Computed values

Sc5Ge3 (space group P63/mcm, #193) was studied in AM05, where its lattice constant a equals 7.882 Å and its lattice constant c equals 5.816 Å. When it is measured, a = 7.939, c = 5.883 Å (Mn5Si3 type, x-ray diffraction). Within LAK, Mo2Hf (space group Fd-3m, #227) is found to have a lattice constant a of 7.640 Å. In experiments on Mo2Hf (Fd-3m), a = 7.562 Å (MgCu2 type). AgZr2 (space group I4/mmm, #139) was studied in r2SCAN0, where its lattice constant a equals 3.265 Å and its lattice constant c equals 12.001 Å. When it is measured, a = 3.253 Å (C11b). Within B3LYP, SrLiBO3 (space group P21/c, #14) is found to have a lattice constant a of 6.690 Å, a lattice constant b of 6.653 Å, a lattice constant c of 7.894 Å and a cell angle β of 124.08 degrees. In the lab, SrLiBO3 (P21/c) shows a = 6.476, b = 6.684 Å (diffraction, on the paper's own axes). Within rev-vdW-DF2, iodargyrite (silver iodide) is found to have a lattice constant a of 4.617 Å and a lattice constant c of 7.590 Å. When it is measured, a = 4.592, c = 7.51 Å (wurtzite). IrGe (space group Pnma, #62) was studied in B3LYP, where its lattice constant a equals 5.642 Å, its lattice constant b equals 3.611 Å and its lattice constant c equals 6.414 Å. Measurements on IrGe (Pnma) find a = 5.605, b = 3.484, c = 6.296 Å (orthorhombic MnP-type, Pnma setting, single crystal X-ray diffraction, on the paper's own axes). Cu3Au-type PbPd3 was studied in B3LYP, where its lattice constant a equals 4.156 Å. As measured, it has a = 4.035 Å (L1_2). scheelite hafnium germanate was studied in SCAN, where its lattice constant a equals 4.846 Å and its lattice constant c equals 10.481 Å. When it is measured, a = 4.862, c = 10.497 Å. Within RPBE, zinc blende indium antimonide (space group F-43m, #216) is found to have a lattice constant a of 6.717 Å. As measured, InSb (F-43m) has a = 6.479 Å (298 K). C15 Pt2Ho was studied in r2SCAN meta-GGA, where its lattice constant a equals 7.615 Å. As measured, Pt2Ho (Fd-3m) has a = 7.591 Å (powder X-ray diffraction). Within r2SCAN meta-GGA, SrMg3SiN4 (space group I41/a) is found to have a lattice constant a of 11.543 Å and a lattice constant c of 13.571 Å. In experiments on it, a = 11.495, c = 13.512 Å (293 K, diffraction). Within DFT (PBEsol), LiOH (lithium hydroxide) (space group P4/nmm, #129) is found to have a lattice constant a of 3.520 Å and a lattice constant c of 4.288 Å. Experimentally, it has a = 3.55, c = 4.33 Å (PH4I type (B10)). V2ZnBa2O8 (space group P21/c, #14) was studied in PBE+D3, where its lattice constant a equals 7.919 Å, its lattice constant b equals 16.164 Å, its lattice constant c equals 6.182 Å and its cell angle β equals 90.39 degrees. A15 IrCr3 was studied in HSE06+D3, where its lattice constant a equals 4.773 Å. Experiment gives it a = 4.685 Å (A15). Within B3LYP, B1 rubidium hydride is found to have a lattice constant a of 6.086 Å. Experiment gives it a = 6.026 Å (298 K, diffraction). Within OFR2, TlAsS2 (space group P21/c, #14) is found to have a lattice constant a of 6.086 Å, a lattice constant b of 11.341 Å, a lattice constant c of 12.290 Å and a cell angle β of 104.69 degrees. AuSrSi3 (space group I4mm, #107) was studied in revPBE+D3, where its lattice constant a equals 4.345 Å and its lattice constant c equals 9.851 Å. As measured, it has a = 4.409, c = 9.947 Å. α-cadmium arsenide (space group I41/acd, #142) was studied in r2SCAN meta-GGA, where its lattice constant a equals 12.722 Å and its lattice constant c equals 25.621 Å. When Cd3As2 (I41/acd) is measured, a = 12.67, c = 25.48 Å (α, body-centered tetragonal, single crystal, X-ray Weissenberg photographs). K2O2 (space group Cmce) was studied in HSE06 hybrid DFT, where its lattice constant a equals 6.718 Å, its lattice constant b equals 6.969 Å and its lattice constant c equals 6.473 Å. In the lab, it shows a = 6.736, b = 7.001, c = 6.479 Å (diffraction, on the paper's own axes). Within revTPSS, AlB2-type TiB2 (space group P6/mmm) is found to have a lattice constant a of 3.020 Å and a lattice constant c of 3.193 Å. In the lab, it shows a = 3.029, c = 3.229 Å (AlB2 type). Na2ZnSn2S6 (space group Fdd2) was studied in B3LYP, where its lattice constant a equals 13.226 Å, its lattice constant b equals 24.529 Å and its lattice constant c equals 7.476 Å. Measurements on it find a = 12.951, b = 23.58, c = 7.285 Å (293 K, diffraction, on the paper's own axes). YCl3 (yttrium chloride) (space group C2/m, #12) was studied in rev-vdW-DF2, where its lattice constant a equals 6.876 Å, its lattice constant b equals 11.793 Å, its lattice constant c equals 6.367 Å and its cell angle β equals 111.03 degrees. As measured, YCl3 (C2/m) has a = 6.92, b = 11.94, c = 6.44 Å (diffraction, on the paper's own axes). Within optB88-vdW, SrB4O7 (space group Pmn21) is found to have a lattice constant a of 10.755 Å, a lattice constant b of 4.447 Å and a lattice constant c of 4.259 Å. Experimentally, SrB4O7 (Pmn21) has a = 10.706, b = 4.431, c = 4.237 Å (diffraction, on the paper's own axes). CsB3O5 (space group P212121) was studied in vdW-DF2, where its lattice constant a equals 6.040 Å, its lattice constant b equals 8.565 Å and its lattice constant c equals 9.936 Å. Experimentally, it has a = 6.18, b = 8.48, c = 9.17 Å (diffraction, on the paper's own axes). beta-iron selenide (space group P4/nmm, #129) was studied in r2SCAN+D4, where its lattice constant a equals 3.919 Å and its lattice constant c equals 5.559 Å. In experiments on it, a = 3.771, c = 5.523 Å (tetragonal PbO/PbFCl type, powder XRD). Within r2SCAN meta-GGA, hexagonal Pd2Ge (space group P-62m) is found to have a lattice constant a of 6.686 Å and a lattice constant c of 3.526 Å. In experiments on Pd2Ge (P-62m), a = 6.712, c = 3.408 Å (Fe2P type). NbCsB2O6 (space group Pmn21, #31) was studied in revPBE+D3, where its lattice constant a equals 7.617 Å, its lattice constant b equals 4.037 Å and its lattice constant c equals 9.785 Å. Experiment gives it a = 7.527, b = 3.988, c = 9.717 Å (diffraction, on the paper's own axes). Within DFT (PBE), orthorhombic chrome carbide is found to have a lattice constant a of 5.481 Å, a lattice constant b of 2.789 Å and a lattice constant c of 11.464 Å. Measurements on Cr3C2 (Pnma) find a = 5.533, b = 2.829, c = 11.472 Å (diffraction, on the paper's own axes). GaYBa2Te5 (space group Cmc21, #36) was studied in HSEsol, where its lattice constant a equals 4.431 Å, its lattice constant b equals 20.061 Å and its lattice constant c equals 13.988 Å. Measurements on GaYBa2Te5 (Cmc21) find a = 4.441, b = 20.035, c = 14.053 Å (153 K, diffraction, on the paper's own axes). orthorhombic strontium zirconate (space group Pnma, #62) was studied in vdW-DF-cx, where its lattice constant a equals 5.824 Å, its lattice constant b equals 8.184 Å and its lattice constant c equals 5.776 Å. As measured, it has a = 5.821, b = 8.208, c = 5.801 Å (orthorhombic perovskite, Pnma setting, powder XRD, on the paper's own axes). inverse Heusler GaCoFe2 was studied in MS2, where its lattice constant a equals 5.680 Å. Within optB88-vdW, kesterite copper zinc germanium selenide is found to have a lattice constant a of 5.669 Å and a lattice constant c of 11.239 Å. When it is measured, a = 5.61 Å (X-ray diffraction).